Simulation summary

Crystal & Symmetry & System & Theory & Remark & Result & experiment \\
\hline
PbZrS$_{3}$ & Cm & - & rev-vdW-DF2 & - & volume 24.7 A^3/atom & PbZrS3 (Pnma): volume 23.63 Å³/atom (diffraction) \\
TiSnS4 & Imma & (110) surface, 10.2 Å film & HSE06 & - & ionization potential (IP) 6.86 eV & - \\
Ga4AlP4As & Cm & - & GFN1-xTB (tight binding) & - & isotropic shear modulus μ (Hill approximation) 36.77 GPa; E$_{Hill}$ 93.25 GPa; Poisson's ratio (Voigt–Reuss–Hill average) 0.268; estimated Vickers hardness (empirical correlation) 5.552 GPa; polycrystalline longitudinal sound velocity 5.572 km s⁻¹; polycrystalline transverse sound velocity 3.137 km s⁻¹ & - \\
Li$_{2}$AgCd & F$\bar{4}$3m & - & rev-vdW-DF2 & - & electronic DOS in a window of about ±0.2 eV centered on the Fermi energy 0.350 states/eV per atom; average Fermi velocity 9.647 10⁵ m/s & - \\
In2CN & R-3m & neutral C vacancy, 28-atom cell & PBE & - & mean outward relaxation of the nearest neighbours around the defect 0.097 Å; max. displacement of host atoms 0.098 Å & - \\
ZrNb$_{2}$ & Fmmm & - & revPBE & - & density of states at the Fermi level 1.591 states/eV per atom; average Fermi velocity 4.015 10⁵ m/s & - \\
Li$_{2}$NbBiO$_{6}$ & R$\bar{3}$ & (11$\bar{2}$0) surface, 5.2 Å film & LDA & - & electron affinity (EA) 5.88 eV & - \\
alumotantite (AlTaO$_{4}$) & - & (010) surface, 5.6 Å film & AM05 & - & ionization potential (IP) 7.43 eV & - \\
ordered SnSe$_{0.5}$Te$_{0.5}$ & R$\bar{3}$m & - & HSE06 & doubtful: the step to a band edge, which was taken from another method's bands, may not hold here & calculated band gap E$_{g}$ 0.00 eV & - \\
BeCoNiGe & F$\bar{4}$3m & (110) surface, 3.9 Å film & PBEsol & - & net magnetization 0.00 μB per atom & - \\
Sc3InAl2N6 & C2/m & - & PET-OMat-S (machine-learned potential) & - & volume 10.8 A^3/atom & - \\
NbAl12 & Im-3 & Zn substituting for Al, 1 in 24 & RPBE & doubtful: it includes the strain energy of another functional's geometry & substitution energy E$_{sub}$ 0.38 eV & - \\